Calculated properties

Formula	Symmetry	Case	Theory	Remark	Result	experiment
RhBr3 (rhodium bromide)	-	isolated sheet	HSE06	-	computed max. energy gap near EF 2.938 eV; computed occupied-unoccupied gap 2.938 eV	-
InSbTe2	P21/m	isolated sheet, 2 layers	HISS	doubtful	work function 4.30 eV	-
Nb2RhAl3	P63/mmc	Vac(Rh)^{0}, 36-atom cell	HSE12s	-	DOS within ~0.4 eV of EF 0.507 states/eV per atom	-
wurtzite-derived Mg2PN3	-	Au(P), 1 in 6	AM05	doubtful: the moment doesn't fit the electron count, so bands are partly filled on this k-mesh	computed max. energy gap near EF 2.441 eV; computed occupied-unoccupied gap 0.000 eV	undoped Mg2PN3 (Cmc21): band gap = 5.3 eV (powder, N K-edge X-ray emission and absorption spectroscopy)
K2LiSb	Cmcm	-	LDA	-	computed max. energy gap near EF 0.674 eV; computed occupied-unoccupied gap 0.674 eV	-
Y4AuAl3	P4/mmm	Y(i)^{0}, 32-atom cell, from the pure elements	PBEsol	doubtful	energy of formation 2.53 eV	-
HfTaNb	P3m1	vanadium replacing niobium, 1 in 9	HSE06	-	DOS within ~0.4 eV of EF 0.978 states/eV per atom	-
In3GaTeSe3	Pm	isolated sheet, 2 layers	HSE06+D3(BJ)	-	computed energy band gap 1.83 eV	-
(10-10)-oriented Hf2Mn3Ga surface	P63/mmc	12.7 Å film	r²SCAN	-	surface formation energy 1.41 J/m^2	-
Sr2FeReO6 (strontium iron rhenium oxide)	I4/m	(100) slab, 8.3 Å film	r2SCAN+rVV10	doubtful	magnetization M 0.43 Bohr magnetons per atom	-
Zr2Ti2VN5	R3m	O(N) (next to 3 V and 3 Zr), 1 in 20	r²SCAN	-	DOS within ~0.4 eV of EF 0.416 states/eV per atom	-
Hf3TiS2Se4Te2	Cm	-	rev-vdW-DF2	-	computed energy band gap 0.00 eV	-
TiRhCu2	I4/mmm	(100) surface, 7.1 Å film	WC	-	computed energy band gap 0.00 eV	-
HfPd2Au	P4/mmm	(110) surface, 9.7 Å film	TM	-	DOS within ~0.2 eV of EF 0.438 states/eV per atom	-
Co4MnAlGa2	P4/mmm	-	HSEsol	doubtful: it includes the strain energy of another functional's geometry	ΔH_mix relative to Co2MnGa (Fm-3m) and Co2AlGa (Fm-3m) -10.71 meV/atom	-
Sc5InGaN7	R3m	Ti(Sc) (site 3 of 5), 20% Ti	mBEEF	doubtful	total spin magnetic moment of the cell 0.156 μB; largest atomic spin magnetic moment 0.110 μB	-